Calculated properties

LiAg7 in Fm-3m was studied in GGA-PBEsol, where its heat of formation equals -0.07 eV atom⁻¹. double perovskite Ba₂MgO₆W in Fm3̄m, #225 (at p = 2.5 GPa) was studied in DFT-LDA, where its theoretical lowest direct band-gap energy E_dir equals 2.915 eV. Within GGA-PBEsol, InN₂Sc in R3̄m, #166 (applied [0001]–[11̄00] shear of +1.8%) is found to have a bulk modulus B0 of 196 GPa. Within GGA-PBEsol, rock-salt ZrC in Fm-3m is found to have a volume per atom of 12.7 Å³/atom. Measurements on it find a volume of 12.98 Å³/atom (298 K, diffraction). Within GGA-PBEsol, AlGa₃P₄ in P4̄m2, #115 is found to have a volume per atom of 20.2 Å³/atom. Within GGA-PBEsol, AgMg₄Tl₃ in Im3̄m, #229 is found to have a volume per atom of 21.9 Å³/atom. N₂SiZn in R3̄m, #166 was studied in DFT-LDA, where its harmonic mean of the directional hole effective masses equals 0.672 m₀. Within GGA-PBE, N₄RuZr₃ in I4/mmm, #139 (cell parameters taken from HfZr₃N₄) is found to have a DOS within ~0.2 eV of EF of 0.459 states/eV per atom. Pd in Fm3̄m, #225 (at p = 10 GPa) was studied in GGA-PBEsol, where its DOS within ~0.2 eV of EF equals 2.030 states/eV per atom, its average vF equals 3.134 10⁵ m/s, its Drude ħω_p (rms average over x, y and z) equals 7.817 eV and its mean ρ0 × λ over crystal directions equals 3.902 10⁻¹⁶ Ω m². When Pd (Fm-3m) at ambient pressure is measured, the plasma energy is 5.67 eV (from infrared Drude fit, optical). Within DFT-LDA, KS₂Y in R3̄m, #166 is found to have a C33 of 84.78 GPa, a C44 of 33.93 GPa, a Poisson's ratio from the Hill-averaged bulk and shear moduli of 0.239, an isotropic aggregate VP of 5.402 km/s, a transverse elastic wave velocity in the polycrystal of 3.162 km/s and a θD from elastic constants of 361.9 K. Li₄N₃PZn₄ in P4̄3m, #215 was studied in PET-OMAD-S (machine-learned potential), where its bulk modulus B0 equals 101 GPa. Within GGA-PBEsol, In₃Pd₂ in P3̄m1, #164 is found to have a DOS within ~0.2 eV of EF of 0.287 states/eV per atom, an isotropic shear modulus μ (Hill approximation) of 45.76 GPa, a modulus of elasticity (Hill average) of 120.3 GPa, a C11 of 164.6 GPa, a C12 of 84.42 GPa and a C13 of 68.09 GPa. Within rSCAN, wurtzite BN is found to have a theoretical lowest direct band-gap energy E_dir of 8.986 eV. Experiment gives BN (hexagonal (h-BN), P63/mmc) a smallest direct gap of 6.4 eV (film, 300 K, photocurrent spectroscopy). zinc-blende GaP in F4̄3m, #216 (-2.25% biaxial strain parallel to (001)) was studied in PET-OMAD-S (machine-learned potential), where its elastic strain energy equals 8.183 meV/atom and its average in-plane stress (tensile positive) equals -2.950 GPa. Within GGA-PBEsol, NbZrN2 in P4/nmm is found to have a volume per atom of 11.1 Å³/atom. fcc Cu (+1.6% biaxial strain parallel to (001)) was studied in r²SCAN, where its intrinsic resistivity at 300 K equals 1.7 μΩ-cm. In the lab, unstrained Cu (Fm-3m) shows a resistivity of 1.72 μΩ cm (bulk).